| Compound | Symmetry | Case | Method | Calculated bandgap energy [eV] | expt. |
|---|---|---|---|---|---|
| ordered Hf₀.₇₅Ti₀.₂₅O₂ | #12 | constrained to the Hf₃ZrO₈ lattice | r2SCAN+rVV10 | 2.81 | - |
| AlIrTaLi | #216 | (001) in-plane biaxial strain of +4.5% | r2SCAN+D3(BJ) | 0.40 | - |
| Sn₂AgNi₂Pd | #65 | - | PBEsol+SOC | 0.00 | - |
| RhPtAl2 | Fm-3m | - | WC | 0.00 | - |
| TiGeO₄ | #119 | (001) in-plane biaxial strain of -2% | DFT-PBEsol | 2.61 | - |
| Hg₂Cd₃SSe₄ | #160 | - | HISS | 0.93 | - |
| AgLaMgP₂ | #156 | - | DFT-r2SCAN | 1.01 | - |
| V₄CN₃ | #35 | constrained to the Ta₄CN₃ lattice | DFT-HSE06 | 0.00 | - |
| ordered ZnS₀.₂₅Te₀.₇₅ | #160 | - | DFT-HSE06 | 1.42 | - |
| NbNiTe | #156 | constrained to the NiSbTe lattice | PBEsol+DMFT | 0.00 | - |
| Sc₂Ba₂O₅ | #12 | - | DD-RSH-CAM | 6.71 | - |
| BiSrBaAsO₆ | #146 | - | DFT-r2SCAN | 2.19 | - |
| Mg₂PN₃ | #36 | under biaxial strain of +2% in the (100) plane, other dimensions fixed | DFT-HSE06 | 4.74 | unstrained Mg2PN3 (Cmc21): band gap = 5.3 eV (powder, N K-edge X-ray emission and absorption spectroscopy) |
| 2H-WSe2 | P63/mmc | +4.5% shear strain between [11-20] and [0001] | GW (G₀W₀@PBE) | 1.51 | unstrained WSe2 (2H, P63/mmc): band gap = 1.2 eV |
| NiRe2O8 | P-3m1 | - | DFT-HSE06 | 4.93 | - |
| GaInNSb | #160 | - | DFT-PBEsol | 0.00 | - |